{"formula": "titanium(II) bromide", "sg": "P-3m1, trigonal", "xc": "PBE", "formation energy [eV/atom]": -1.09, "experimental value": "formation enthalpy -402 kJ/mol (298 K)"}
{"formula": "chalcopyrite copper iron disulfide", "xc": "vdW-DF2", "remark": "in its own antiferromagnetic order", "net magnetic moment [μB/atom]": 0.00}
{"formula": "orthorhombic silicon(IV) selenide", "xc": "PBE", "lattice constant a [Å]": 6.624, "lattice constant b [Å]": 11.261, "lattice constant c [Å]": 5.933, "experimental value": "a = 5.76, b = 6.03, c = 9.76 Å (diffraction, on the paper's own axes)"}
{"formula": "chalcopyrite CuAlS2", "sg": "I-42d", "xc": "PBE", "elastic constant C33 [GPa]": 113, "elastic constant C44 [GPa]": 48.6, "elastic constant C66 [GPa]": 47.9}
{"formula": "C15 NbCo2", "sg": "Fd-3m, cubic", "xc": "PET-OMATPES (a learned potential that was trained on r2SCAN), at its own relaxed structure and not DFT's", "volume [Å³/atom]": 13.1, "experimental value": "volume 12.95 Å³/atom (diffraction)"}
{"formula": "alpha-strontium", "xc": "PBE+D3", "longitudinal speed of sound [km/s]": 2.81, "transverse speed of sound [km/s]": 1.60, "Debye temperature [K]": 130, "experimental value": "longitudinal speed of sound 2780 m/s, or 2.78 km/s (α (Cu type, fcc)), transverse speed of sound 1520 m/s, Debye temperature 147 K (low temperature)"}
{"formula": "GaV4S8", "sg": "F-43m, cubic", "xc": "r²SCAN", "formation energy [eV/atom]": -1.14}
{"formula": "trigonal dilithium hexafluorozirconate", "xc": "HSEsol", "remark": "the highest polar mode's", "TO phonon at Γ [cm⁻¹]": 503}
{"formula": "gray As", "sg": "R-3m", "xc": "vdW-DF3-opt2", "isotropic shear modulus [GPa]": 32.4, "isotropic Young's modulus [GPa]": 79.4, "isotropic Poisson's ratio": 0.224, "elastic constant C11 [GPa]": 132, "elastic constant C12 [GPa]": 42.2, "elastic constant C13 [GPa]": 29.1, "experimental value": "Young's modulus 39 GPa, C11 130.2 GPa (single crystal, ultrasonic pulse echo), C12 30.3 GPa (single crystal, ultrasonic pulse echo), C13 64.3 GPa (single crystal, ultrasonic pulse echo)"}
{"formula": "B1 argentous fluoride", "xc": "r²SCAN", "cohesive energy [eV per atom]": 3.00, "experimental value": "cohesive energy 136 kcal/mol (six-coordinate structure)"}
{"formula": "cristobalite-like boron orthophosphate", "xc": "revPBE+D3", "lattice constant a [Å]": 4.328, "lattice constant c [Å]": 6.710, "experimental value": "a = 4.334 Å (high-cristobalite type)"}
{"formula": "Zn2Te3O8", "sg": "C2/c", "xc": "r²SCAN", "electronic permittivity": 4.04}
{"formula": "BaNd2Ti3O10", "sg": "P21/m", "xc": "HSEsol", "remark": "it relaxed far from the starting structure", "lattice constant a [Å]": 7.621, "lattice constant b [Å]": 7.536, "lattice constant c [Å]": 14.301, "cell angle β [degrees]": 97.54}
{"formula": "rhombohedral Bi2Te3", "sg": "R-3m", "xc": "B3LYP", "remark": "it relaxed far from the starting structure", "static dielectric constant": 144.0, "experimental value": "static permittivity 290 (single crystal, in the basal plane, 15 K, far-infrared reflectivity)"}
{"formula": "Ba5Nb4O15", "sg": "P-3m1, trigonal", "case": "single point on the r2SCAN geometry", "xc": "r2SCAN0", "calculated least direct gap [eV]": 5.22, "experimental value": "smallest direct gap 3.9 eV (powder, diffuse reflectance)"}
{"formula": "CsLu7S11", "sg": "Cmce, orthorhombic", "xc": "AM05", "volume [Å³/atom]": 24.8, "experimental value": "volume 25.13 Å³/atom (293 K, diffraction)"}